DFT results

| crystal | space group | case | theory | remark | result | measured |
|---|---|---|---|---|---|---|
| cubic hafnium(IV) nitride | - | - | HSE06 | - | calculated maximum bandgap in the neighbourhood of the Fermi energy 1.959 eV; calculated E_LUMO − E_HOMO 1.959 eV | band gap = 2.05 eV (soft X-ray absorption and emission spectroscopy) |
| L12 Fe3Pt | Pm-3m | - | AM05 | - | N(E) within ~0.4 eV of EF 1.159 states/eV per atom; electron spin polarization in an energy window around EF -50.97 %; maximum site-projected spin moment 2.697 Bohr magnetons | ordered moment = 2.7 μB (for Fe) |
| tetragonal Ag5 Cu3 | I4mm, #107 | (100) surface, film thickness 9.9 Å | WC | doubtful: it includes the strain energy of another functional's geometry | surface energy per unit area 1.39 J/m2 | - |
| CaPt7Sb2P2 | I4/mmm | - | BLYP | doubtful: the average over energy may be far from the value at the Fermi level itself, and can even change the other way | N(E) within ~0.4 eV of EF 0.350 states/eV per atom | - |
| monoclinic ordered Sc2Ni3Sn0.5Ge1.5 | Pm, #6 | - | BEEF-vdW | - | heat of formation -0.60 eV per atom | - |
| triclinic ordered AgSn0.5Ge0.5SiP3 | P1, #1 | - | HSE06 | - | volume per atom 21.0 Å³ per atom | - |
| tetragonal Fe2 Pr1 Si2 | I4/mmm, #139 | (101) surface, film thickness 3.6 Å | MS0 | - | magnetic moment 0.26 μ_B/atom | - |
| hexagonal Au2 In3 Ir1 Y3 | P-62m, #189 | (10-10) surface, film thickness 13.2 Å | r2SCAN | - | surface energy per unit area 1.32 J/m2 | - |
| tetragonal Nb1 O4 Sr2 | I4/mmm, #139 | - | PBEsol | - | heat of formation -2.88 eV per atom | - |
| tetragonal Ag2 Cu7 | I4/mmm, #139 | (101) surface, film thickness 10.9 Å | r2SCAN | - | surface energy per unit area 1.51 J/m2 | - |
| orthorhombic Co3 Ni1 Pd1 | Cmcm, #63 | - | LDA | - | magnetic moment 1.17 μ_B/atom | - |
| rhombohedral Cd1 O3 Pb1 | R-3, #148 | (10-11) surface, film thickness 9.3 Å | LDA | - | calculated minimum direct band gap 0.395 eV | - |
| Co3 Ga1 | - | thin film exposing the (100) face, around 7 Å in thickness | PBEsol | - | magnetic moment 1.02 μ_B/atom | - |
| tetragonal Ir4 Mn1 Si3 Y2 | P-4m2, #115 | - | PBEsol | not the ground state | N(E) within ~0.4 eV of EF 0.598 states/eV per atom; electron spin polarization in an energy window around EF -10.46 %; maximum site-projected spin moment 1.711 Bohr magnetons | - |
| tetragonal Nb2 W1 | I4/mmm, #139 | (001) surface, film thickness 14.6 Å | PET-OMat-S (machine-learned potential) | - | surface energy per unit area 2.28 J/m2 | - |
| Hf2Zr2Nb3N7 | C2/m | - | TM | - | calculated E_gap 0.00 eV | - |
| TaAlCoCu3 | R3m | - | PET-OMat-S (machine-learned potential) | doubtful: the cell and its end members may not have kept one structure | energy of mixing ΔE_mix (reference states: TaAlCo4 and TaAlCu4, both in space group F-43m) -12.37 meV/atom | - |
| monoclinic cesium tetrafluoroantimonate(III) | C2, #5 | - | PBEsol | doubtful | hole conductivity effective mass (directional harmonic mean) 4.763 m0 | - |
| rhombohedral La1 Lu1 O2 | R-3m, #166 | (11-20) surface, film thickness 6.7 Å | PBEsol | - | workfunction 2.92 eV | - |
| orthorhombic ordered Zn0.5Hg0.5Pb4Se4Te | Amm2, #38 | - | PBEsol | doubtful: the cell and its end members may not have kept one structure | energy of mixing ΔE_mix (reference states: HgPb4Se4Te and ZnPb4Se4Te, both in space group I4mm) -0.080 meV/atom | - |
| tetragonal Bi4 Sc5 Te1 | I4/m, #87 | (100) surface, film thickness 9.3 Å | PBEsol | - | N(E) within ~0.2 eV of EF 0.403 states/eV per atom | - |
| monoclinic Ir1 La8 Pt2 Ru1 | P2/m, #10 | Au replacing Pt, substitution level 1/8 | HSE06 | - | N(E) within ~0.4 eV of EF 0.731 states/eV per atom | - |
| rhombohedral Cd4 Na1 P3 | R-3m, #166 | - | r2SCAN | - | heat of formation -0.27 eV per atom | - |
| cubic Ir1 Pt1 Si1 | F-43m, #216 | (110) surface, film thickness 11.9 Å | PBEsol | - | workfunction 5.18 eV | - |